Computed values

- AlCu₂PdPt₂Ti₃ [Amm2]: DFT (PBEsol) lowest optical phonon at the zone centre (negative if imaginary) 70.55 cm⁻¹
- TaHf₃N [Pm3̄m]: SOGGA lowest optical phonon at the zone centre (negative if imaginary) 124.7 cm⁻¹
- CuPdLa₂Ge₂ [P6̄m2], +2.4% uniaxial strain along [1-100]: SevenNet-0 (machine-learned potential) lowest optical phonon at the zone centre (negative if imaginary) 38.36 cm⁻¹
- Pd5Zn [Cmmm]: DFT (r2SCAN) lowest optical phonon at the zone centre (negative if imaginary) 114.8 cm⁻¹
- Fr2GeCl4 [I4/mmm]: DFT (PBEsol) lowest optical phonon at the zone centre (negative if imaginary) -67.27 cm⁻¹
- PtW₅ [Cmmm]: hybrid DFT (HSE06) lowest optical phonon at the zone centre (negative if imaginary) -51.60 cm⁻¹
- Y3AsBi2 [P-3m1], on the lattice of Y3PBi2: DFT (r2SCAN) lowest optical phonon at the zone centre (negative if imaginary) 74.12 cm⁻¹
- MnP-type VS, +2.25% shear strain between [001] and [100]: DFT (PBEsol) lowest optical phonon at the zone centre (negative if imaginary) 131.5 cm⁻¹
- ordered InP₀.₁₂₅As₀.₃₇₅Sb₀.₅ [R3m]: PET-MAD-S 1.6 (machine-learned potential) (remark: metallic, and in good metals electrons carry most of the heat; the lattice part leaves out scattering by electrons, so may be too high) lowest optical phonon at the zone centre (negative if imaginary) 20.17 cm⁻¹, mean lattice thermal conductivity at 300 K 8.680 W/(m K), lattice thermal conductivity across the c axis at 300 K 9.263 W/(m K), lattice thermal conductivity along the c axis at 300 K 7.514 W/(m K), mean lattice thermal conductivity at 300 K with a single isotope of each element 8.704 W/(m K)
- rutile GeO₂, +3.6% shear strain between [001] and [100]: DFT (r2SCAN) lowest optical phonon at the zone centre (negative if imaginary) 165.6 cm⁻¹, mean electronic relative permittivity 4.013, long-wavelength refractive index (mean over directions) 2.003; vs lab value: unstrained GeO2 (P42/mnm): electronic permittivity 4.4 (along c); unstrained GeO2 (tetragonal, rutile, P42/mnm): refractive index 2.05
- PtSrTe [I4₁md]: DFT (PBEsol) lowest optical phonon at the zone centre (negative if imaginary) 32.84 cm⁻¹
- AlPS4 [I222]: r2SCAN+D3(BJ) lowest optical phonon at the zone centre (negative if imaginary) 75.13 cm⁻¹, mean lattice thermal conductivity at 300 K 8.473 W/(m K), mean lattice thermal conductivity at 300 K with a single isotope of each element 8.570 W/(m K)
- Hf2ZrSSe5 [Cm], +2% biaxial strain in the (001) plane, other dimensions held: MACE-MPA-0+D3(BJ) (machine-learned potential) lowest optical phonon at the zone centre (negative if imaginary) 53.21 cm⁻¹
- Al₃CuLu₂ [P3m1]: DFT (PBEsol) lowest optical phonon at the zone centre (negative if imaginary) 95.14 cm⁻¹, resistivity from phonons at 300 K (in the basal plane) 24.30 μΩ cm, resistivity from phonons at 300 K (along c) 61.30 μΩ cm, electron-phonon coupling constant λ 0.318, electrons' mean free path at 300 K 7.864 nm
- hexagonal InFeO3 [P63/mmc], at 3 GPa: SevenNet-l3i5 (machine-learned potential) (remark: not the ground state) lowest optical phonon at the zone centre (negative if imaginary) 74.70 cm⁻¹
- ZnCuPt₂ [Cmmm]: HSE12s lowest optical phonon at the zone centre (negative if imaginary) 46.40 cm⁻¹
- Ga3AlPAs3 [R3m], at 4 GPa: hybrid DFT (HSE06) lowest optical phonon at the zone centre (negative if imaginary) 52.58 cm⁻¹
- ordered MgSe₀.₅Te₀.₅ [I4̄2d], +2.4% biaxial strain in the (001) plane: DFT (PBEsol) lowest optical phonon at the zone centre (negative if imaginary) 62.43 cm⁻¹, mean electronic relative permittivity 5.299, long-wavelength refractive index (mean over directions) 2.302, birefringence (extraordinary less ordinary index) -0.009
- FeInB₂O₆ [R3̄], -2% uniaxial strain along [11-20]: DFT (PBEsol) (remark: not the ground state) lowest optical phonon at the zone centre (negative if imaginary) 165.2 cm⁻¹
- MoFe2Rh [I4/mmm]: MACE-MPA-0 (machine-learned potential) lowest optical phonon at the zone centre (negative if imaginary) 120.5 cm⁻¹
- Nb₂H [C222]: DFT (PBEsol) lowest optical phonon at the zone centre (negative if imaginary) 160.4 cm⁻¹, electron-phonon coupling constant λ 0.520, electrons' mean free path at 300 K 7.060 nm
- WTaS₃Te [P3m1]: r2SCAN+D3(BJ) lowest optical phonon at the zone centre (negative if imaginary) 23.51 cm⁻¹
- AgRbH₂I₄ [I222]: HISS lowest optical phonon at the zone centre (negative if imaginary) -362.7 cm⁻¹
- ZrTa3Zn2 [Fmm2]: PET-OMat-S (machine-learned potential) lowest optical phonon at the zone centre (negative if imaginary) 59.21 cm⁻¹
- ordered ZnSn₀.₅Si₀.₅As₂ [I4̄2m], +1.6% biaxial strain in the (001) plane: DFT (r2SCAN) lowest optical phonon at the zone centre (negative if imaginary) 72.29 cm⁻¹
- Zn₃Mg₄O₇ [I4/mmm], -3% biaxial strain in the (001) plane: DFT (PBEsol) lowest optical phonon at the zone centre (negative if imaginary) 87.60 cm⁻¹, mean lattice thermal conductivity at 300 K 13.05 W/(m K), lattice thermal conductivity across the c axis at 300 K 16.46 W/(m K), mean lattice thermal conductivity at 300 K with a single isotope of each element 13.65 W/(m K)
- delta-AuSn [P63/mmc], +2% uniaxial strain along [1-100]: hybrid DFT (HSE06) lowest optical phonon at the zone centre (negative if imaginary) 50.57 cm⁻¹
- AlAg₃ [Cmmm]: DFT (r2SCAN) lowest optical phonon at the zone centre (negative if imaginary) 35.65 cm⁻¹, electron-phonon coupling constant λ 0.312, electrons' mean free path at 300 K 18.26 nm
- NbNiPt [C2/c], +1.5% biaxial strain in the (001) plane: PET-MAD-S 1.6 (machine-learned potential) lowest optical phonon at the zone centre (negative if imaginary) 91.36 cm⁻¹
- IrCr₃Zr₂ [R3̄m]: DFT (PBEsol) lowest optical phonon at the zone centre (negative if imaginary) 126.4 cm⁻¹
- CdAs₂ [I4₁22], -2.25% uniaxial strain along [110]: DFT (r2SCAN) lowest optical phonon at the zone centre (negative if imaginary) 51.01 cm⁻¹
- Al₅PtRu₄ [P4/mmm]: PET-OMat-S (machine-learned potential) lowest optical phonon at the zone centre (negative if imaginary) 65.96 cm⁻¹